Computed values

* BaGaSn (P6₃/mmc): PBEsol theoretical band gap 0.00 eV
* CsMnAs (P4/nmm): HSE06 theoretical band gap 1.63 eV
* ZnScON (P3m1): r2SCAN theoretical band gap 2.99 eV
* Mo₂PoO₈ (P-3m1): r2SCAN+D4 theoretical band gap 3.00 eV
* NaLi₄AuO₄ (C2/m): DD-r2SCANH with spin-orbit coupling theoretical band gap 4.79 eV
* LaSiP3 (P21/c): HSE06 theoretical band gap 1.27 eV
* RbAgHfTe₃ (P2₁/m): r2SCAN+rVV10 theoretical band gap 0.41 eV
* TlScS₂ (P6₃/mmc): r2SCAN+rVV10 theoretical band gap 0.71 eV; vs observed: band gap = 1.51 eV (optical)
* Rb₂U₃O₈(IO₃)₄ (P-1): HSE06 theoretical band gap 4.06 eV
* Li₄(CN₂)F₂ (C2/m): HSE06 theoretical band gap 5.60 eV
* InTe₂ (P-3m1): r2SCAN theoretical band gap 0.00 eV
* Zr₂SiSb₃ (P-4m2): r2SCAN theoretical band gap 0.00 eV
* Nb₂S₄IBr₃ (Cm): r2SCAN+D4 theoretical band gap 0.98 eV
* palladium diphosphide (C2/c): r2SCAN theoretical band gap 0.56 eV; vs observed: band gap = 0.65 eV
* InGeSe3 (R-3): HSE06 theoretical band gap 1.41 eV
* Sr6MgCd (P4/mmm): r2SCAN theoretical band gap 0.00 eV
* Li2Mg2In (P4/mbm): r2SCAN theoretical band gap 0.00 eV
* Sr₂Hg₂U₃O₁₂ (P-3m1): HSE06 theoretical band gap 2.72 eV
* Cs₂SrHgBr₆ (I4/m): HSE06 theoretical band gap 3.31 eV
* AgCuHgI₂Br₂ (C2): HSE06 theoretical band gap 1.74 eV
* silver tetrachloroaluminate (Pc): HSE06 theoretical band gap 5.12 eV
* Pb₂O(SeO₄) (C2/m): HSE06 theoretical band gap 3.85 eV
* Cs₂NbOBr₅ (I4mm): G0W0 with spin-orbit coupling theoretical band gap 3.51 eV
* Rh₂BeSi₂ (P-3m1): r2SCAN theoretical band gap 0.00 eV